Calculated properties

CaO₂ (No. 33), (1 0 0) slab, 3.5 Å thick film; r²SCAN; surface energy 1.00 J/m²
Cd₂HgTe₃ (No. 156), In-for-Cd substitution (site 4 of 4), substitution level 1/12; r²SCAN; lattice constant a 4.673 Å; lattice constant c 22.65 Å; mean distance from the doped site to its 4 nearest neighbours 2.893 Å; change in volume per atom 1.055 %
Ca3SiO (Imma), S substituting for O, 1 in 6; r²SCAN; calculated widest gap near the Fermi level 0.548 eV; calculated gap between filled and empty levels 0.548 eV [experiment: undoped Ca3SiO (Imma): band gap = 0.87 eV (powder, diffuse reflectance)]
YV₄Fe₈ (No. 139), Ta-for-vanadium substitution, substitution level 1/8; r2SCAN-L (remark: doubtful); density of states within about 0.4 eV of the Fermi level 0.991 states/eV per atom; spin polarisation near the Fermi level -2.46 %; net spin moment of the cell 18.7 μB; largest spin moment on one atom 1.817 μB
BaSrRhO3 (C2/m); r²SCAN; shortest distance between two atoms 1.931 Å
Sc₅Ga₂Te (No. 69), Si-for-Ga substitution, substitution level 1/8; GGA-PBEsol; lattice constant a 10.38 Å; lattice constant b 10.32 Å; lattice constant c 12.30 Å; mean distance from the doped site to its 9 nearest neighbours 2.775 Å; change in volume per atom -0.512 %
TaRe₃S₄Te₄ (No. 160), As-for-S substitution (next to 3 Re), substitution level 1/16; r2SCAN+SOC; density of states within about 0.4 eV of the Fermi level 0.415 states/eV per atom
CoI3 (C2/m), sheet, 1 layer; DFT-LDA; hole mass (harmonic mean over directions) 5.311 m_e
DyCu₄Al₈ (No. 12), Pd-for-Cu substitution, substitution level 1/8; SOGGA; density of states within about 0.4 eV of the Fermi level 0.579 states/eV per atom; spin polarisation near the Fermi level -57.50 %; net spin moment of the cell 9.149 μB; largest spin moment on one atom 4.591 μB
Au4Hf2ZrSn4 (Fmm2), In substituting for Sn (site 1 of 2), 1 in 12; HSE; calculated widest gap near the Fermi level 0.368 eV; calculated gap between filled and empty levels 0.000 eV
double perovskite MgLa₂PtO₆, (0 1 0) slab, 5.6 Å thick film; GGA-PBEsol; electron affinity 4.77 eV
Ca₅Ga₃ (No. 69), Na-for-Ca substitution (4-fold site), substitution level 1/20; r²SCAN; lattice constant a 11.19 Å; lattice constant b 11.21 Å; lattice constant c 14.85 Å; mean distance from the doped site to its 4 nearest neighbours 3.268 Å; change in volume per atom -0.109 %
rock-salt SnTe (No. 225); HSE; calculated widest gap near the Fermi level 0.259 eV; calculated gap between filled and empty levels 0.259 eV [experiment: band gap = 0.3 eV (0 K)]
WCrB2 (I41md), (100) surface, 6.0 Å film; GGA-PBEsol; work function 4.74 eV
CsLaIn₂Br₆ (No. 146), neutral Br vacancy defect (2-fold site), periodic cell with 30 atoms; GGA-PBEsol; largest shift of a host atom 1.526 Å
Sc₂ZrAlSi (No. 123); GGA-PBEsol; volume 23.4 Å³ per atom